Heusler Cu2MnIn: calculated and measured properties

Density. Calculations give 8.718 g/cm³ with PBEsol, 8.39 g/cm³ with r²SCAN and 8.243 g/cm³ with PBE. Experiment gives 8.24 g/cm³ (Heusler).

Net moment. Calculations give 1.072 μB/atom with HSE06, 0.917 μB/atom with vdW-DF-cx, 0.975 μB/atom with BEEF-vdW, 0.896 μB/atom with LDA, 1.055 μB/atom with PBE0, 0.941 μB/atom with PBEsol+SOC, 0.965 μB/atom with RPBE, 1.005 μB/atom with r²SCAN, 1.002 μB/atom with r²SCAN+D4, 0.935 μB/atom with PBE, 0.931 μB/atom with PW91, 0.917 μB/atom with rev-vdW-DF2, 1.032 μB/atom with r²SCANh and 0.917 μB/atom with optB86b-vdW. Measurements give 1.01 μB (saturation moment per atom, L2_1 (Heusler), per Mn atom, from saturation magnetisation at 0 K, magnetic measurements).

Volume. Calculations give 14.82 Å³/atom with HSEsol, 15.14 Å³/atom with MACE-MPA-0 (machine-learned potential), 14.69 Å³/atom with r²SCAN, 14.89 Å³/atom with r²SCANh, 13.5 Å³/atom with LDA, 14.11 Å³/atom with PBEsol, 14.93 Å³/atom with PBE, 15.35 Å³/atom with PBE0, 14.84 Å³/atom with optB88-vdW, 16.4 Å³/atom with vdW-DF2, 15.27 Å³/atom with r²SCAN0, 15.06 Å³/atom with rVV10, 15.46 Å³/atom with HSE06 and 14.39 Å³/atom with MS2. In the lab it is 15.02 Å³/atom (diffraction) and 14.80 Å³/atom (diffraction).

Lattice constant a. Calculations give 6.128 Å with MS2, 6.28 Å with BEEF-vdW, 6.146 Å with SCAN, 6.309 Å with LAK, 6.262 Å with PBE0, 6.189 Å with HSEsol, 6.206 Å with PBE, 6.277 Å with HSE06, 6.145 Å with r²SCAN+D4, 6 Å with LDA, 6.08 Å with revPBE+D3, 6.223 Å with rVV10, 6.171 Å with r²SCAN and 6.092 Å with PBEsol. In the lab it is 6.18 Å (L2_1), 6.206 Å (L21, 298 K) and 6.187 Å (diffraction).